First-principles data

Crystal & Space group & System & Theory & Remark & Result & observed \\
\hline
Cu$_{2}$AgF$_{3}$ & No. 164 & - & GGA-PBEsol & doubtful & density of states within about 0.2 eV of the Fermi level 0.637 states/eV per atom; spin polarisation near the Fermi level -63.00 % & - \\
Au4PbSnP4 & Amm2 & - & GGA-PBEsol & - & density of states within about 0.2 eV of the Fermi level 0.341 states/eV per atom & - \\
Mn & Fm-3m & - & GGA-PBEsol & - & density of states within about 0.2 eV of the Fermi level 1.429 states/eV per atom; mean Fermi velocity 4.129 10⁵ m/s; shear modulus (Hill average) 143.2 GPa; Young's modulus (Hill average) 372.3 GPa; elastic constant C11 430.2 GPa; elastic constant C12 251.3 GPa & Mn (α, I-43m): Young's modulus = 198 GPa (298 K); Mn (α, complex cubic, I-43m): shear modulus = 77.6 GPa \\
Ti$_{4}$InAlO$_{2}$ & No. 187 & +1.6% isotropic strain within the (10-10) plane & PBEsol+U & - & density of states within about 0.2 eV of the Fermi level 0.677 states/eV per atom & - \\
NbMoSe$_{4}$ & No. 187 & - & r2SCAN+rVV10 & - & density of states within about 0.2 eV of the Fermi level 0.446 states/eV per atom & - \\
YNi$_{2}$Ge$_{2}$ & No. 139 & - & WC & - & density of states within about 0.2 eV of the Fermi level 0.651 states/eV per atom & - \\
ErNbO4 & I-4m2 & ε_biax = +4.5% in the (001) plane & GGA-PBEsol & doubtful & density of states within about 0.2 eV of the Fermi level 1.054 states/eV per atom & - \\
MgZrBi$_{2}$ & No. 166 & under uniaxial strain of -1% in the [0001] direction & LDA & - & density of states within about 0.2 eV of the Fermi level 0.417 states/eV per atom; mean Fermi velocity 4.886 10⁵ m/s & - \\
CoPt & No. 221 & - & AM05 & - & density of states within about 0.2 eV of the Fermi level 1.748 states/eV per atom; spin polarisation near the Fermi level -82.06 %; largest spin moment on one atom 1.882 μB & CoPt (P4/mmm): ordered moment = 1.7 μB (powder, for Co, neutron diffraction) \\
WReS$_{4}$ & No. 187 & - & rSCAN & - & density of states within about 0.2 eV of the Fermi level 0.379 states/eV per atom; spin polarisation near the Fermi level 73.17 %; largest spin moment on one atom 0.736 μB & - \\
NbNBr & No. 31 & - & TPSS & - & density of states within about 0.2 eV of the Fermi level 0.436 states/eV per atom & - \\
GeSb$_{2}$S$_{4}$ & - & 2D form, in the unit cell of GeSb$_{2}$Se$_{4}$ & rev-vdW-DF2 & doubtful & density of states within about 0.2 eV of the Fermi level 0.141 states/eV per atom & - \\
BiTaSe$_{4}$ & - & 2D form, uniaxially strained in-plane by -0.5%, normal to a shortest lattice vector & GGA-PBE & - & density of states within about 0.2 eV of the Fermi level 0.308 states/eV per atom; energy relative to the unstrained cell 0.224 meV/atom; uniaxial stress, positive in tension -0.271 N/m & - \\
Mg$_{4}$VN$_{4}$ & No. 215 & -1.2% isotropic strain within the (001) plane & GGA-PBE & - & density of states within about 0.2 eV of the Fermi level 0.316 states/eV per atom; spin polarisation near the Fermi level 99.84 %; largest spin moment on one atom 0.803 μB & - \\
C11b WSi$_{2}$ & - & -2.4% isotropic strain within the (001) plane & LDA & - & density of states within about 0.2 eV of the Fermi level 0.094 states/eV per atom; energy relative to the unstrained cell 28.26 meV/atom; mean in-plane stress, positive in tension -14.43 GPa & - \\
LuHgSn & No. 216 & in the unit cell of LuAuSn & GGA-PBEsol & - & density of states within about 0.2 eV of the Fermi level 0.560 states/eV per atom; mean Fermi velocity 6.347 10⁵ m/s; Drude plasma energy (mean over directions) 5.266 eV; resistivity times mean free path, ρλ (mean over directions) 12.03 10⁻¹⁶ Ω m² & - \\
Zr$_{2}$CN & No. 166 & (0001) biaxial strain, ε$_{∥}$ = +1.5%, ε$_{⊥}$ = 0 & GGA-PBEsol & - & density of states within about 0.2 eV of the Fermi level 0.259 states/eV per atom; mean Fermi velocity 7.994 10⁵ m/s; energy relative to the unstrained cell 9.986 meV/atom; mean in-plane stress, positive in tension 8.588 GPa & - \\
Cr3MnS4 & P2/m & - & GGA-PBEsol & not the ground state & density of states within about 0.2 eV of the Fermi level 0.771 states/eV per atom; spin polarisation near the Fermi level -10.52 %; largest spin moment on one atom 2.751 μB & - \\
NiSe & No. 129 & - & LDA & - & density of states within about 0.2 eV of the Fermi level 1.130 states/eV per atom; mean Fermi velocity 3.023 10⁵ m/s & - \\
TiGePTe$_{2}$ & - & 2D form, biaxially strained in plane by -2% & r²SCAN & - & density of states within about 0.2 eV of the Fermi level 0.417 states/eV per atom & - \\
Re3N2S3 & P-62m & - & GGA-PBEsol & - & density of states within about 0.2 eV of the Fermi level 0.638 states/eV per atom & - \\
ScCo$_{3}$C & No. 221 & - & GGA-PBE & doubtful & density of states within about 0.2 eV of the Fermi level 0.383 states/eV per atom & - \\
TiCo & No. 221 & +1.5% isotropic strain within the (001) plane & LDA & - & density of states within about 0.2 eV of the Fermi level 1.305 states/eV per atom; mean Fermi velocity 3.200 10⁵ m/s; largest spin moment on one atom 0.001 μB & - \\
GaNbZr$_{2}$H$_{6}$ & No. 38 & P = 1.5 GPa & GGA-PBE & - & density of states within about 0.2 eV of the Fermi level 0.369 states/eV per atom & - \\